Crystal & Symmetry & Functional & Result & lab value \\
\hline
cubic Cd$_4$TeSe$_3$ & P$\bar{4}$3m & PBEsol+D3 & ν$_{VRH}$ 0.390; longitudinal wave speed c$_L$ in a polycrystal 3.612 km/s; polycrystalline transverse sound velocity 1.534 km/s; Debye temperature (elastic) 168.1 K & - \\
cubic Li$_4$FeF$_7$ & F$\bar{4}$3m & GGA-PBE & ν$_{VRH}$ 0.361; longitudinal wave speed c$_L$ in a polycrystal 5.647 km/s; polycrystalline transverse sound velocity 2.635 km/s; Debye temperature (elastic) 382.2 K & - \\
half-Heusler VRuSb & - & GGA-PBE & ν$_{VRH}$ 0.365; longitudinal wave speed c$_L$ in a polycrystal 5.242 km/s; polycrystalline transverse sound velocity 2.419 km/s; Debye temperature (elastic) 307.7 K & - \\
cubic NbN (niobium nitride) & Fm$\bar{3}$m & GGA-PBE & ν$_{VRH}$ 0.319; longitudinal wave speed c$_L$ in a polycrystal 7.638 km/s; polycrystalline transverse sound velocity 3.935 km/s; Debye temperature (elastic) 594.9 K & Poisson's ratio = 0.26 (sound velocity), Debye temperature = 363 K (calorimetric, heat capacity); NbN (hexagonal epsilon-NbN, P63/mmc): longitudinal speed of sound = 8.77 km/s (ceramic, 300 K, ultrasonic interferometry), transverse speed of sound = 4.91 km/s (ceramic, 300 K, ultrasonic interferometry) \\
spinel zinc indium sulfide & - & GGA-PBEsol & ν$_{VRH}$ 0.325; longitudinal wave speed c$_L$ in a polycrystal 4.982 km/s; polycrystalline transverse sound velocity 2.535 km/s; Debye temperature (elastic) 305.8 K & - \\
cubic perovskite cesium cadmium fluoride & Pm$\bar{3}$m & GGA-PBEsol & ν$_{VRH}$ 0.318; longitudinal wave speed c$_L$ in a polycrystal 4.190 km/s; polycrystalline transverse sound velocity 2.165 km/s; Debye temperature (elastic) 276.8 K & Poisson's ratio = 0.307 (cubic perovskite, 298 K, Hill average of single-crystal elastic constants, ultrasonic pulse), longitudinal speed of sound = 4.226 km/s (perovskite (cubic), 298 K, Hill average from single-crystal constants, ultrasonic pulse), Debye temperature = 284.2 K (perovskite (cubic), 298 K, from elastic constants, from room-temperature elastic constants, Hill average) \\
cubic Zr$_3$VC$_4$ & Pm$\bar{3}$m & r²SCAN & ν$_{VRH}$ 0.204; longitudinal wave speed c$_L$ in a polycrystal 8.601 km/s; polycrystalline transverse sound velocity 5.244 km/s; Debye temperature (elastic) 750.1 K & - \\
cubic Hf$_3$MoC$_4$ & Pm$\bar{3}$m & GGA-PBEsol & ν$_{VRH}$ 0.214; longitudinal wave speed c$_L$ in a polycrystal 6.666 km/s; polycrystalline transverse sound velocity 4.023 km/s; Debye temperature (elastic) 584.8 K & - \\
TaSi3Ge4 & P-43m & GGA-PBEsol & ν$_{VRH}$ 0.367; longitudinal wave speed c$_L$ in a polycrystal 4.604 km/s; polycrystalline transverse sound velocity 2.112 km/s; Debye temperature (elastic) 250.6 K & - \\
NaCl-type hafnium carbide & - & r²SCAN & ν$_{VRH}$ 0.188; longitudinal wave speed c$_L$ in a polycrystal 6.395 km/s; polycrystalline transverse sound velocity 3.965 km/s; Debye temperature (elastic) 560.1 K & Poisson's ratio = 0.17 (298 K, approximate value), Debye temperature = 552 K (NaCl type, from elastic constants) \\
Cd & Fm-3m & RPBE & ν$_{VRH}$ 0.366 & Cd (hexagonal, P63/mmc): Poisson's ratio = 0.29 (polycrystal, derived from measured elastic moduli) \\
InP (indium phosphide) & - & r²SCAN+D3(BJ) & ν$_{VRH}$ 0.284; H$_V$ (empirical estimate) 5.271 GPa; longitudinal wave speed c$_L$ in a polycrystal 4.924 km/s; polycrystalline transverse sound velocity 2.705 km/s; Debye temperature (elastic) 305.5 K & Poisson's ratio = 0.369 (zincblende, 300 K, stress and strain within {111} plane; derived from measured elastic constants, ultrasonic wave velocity), microindentation hardness = 4.1 GPa, longitudinal speed of sound = 5.13 km/s (zincblende, 300 K), transverse speed of sound = 3.1 km/s (zincblende, 300 K), Debye temperature = 321 K (zincblende, 300 K) \\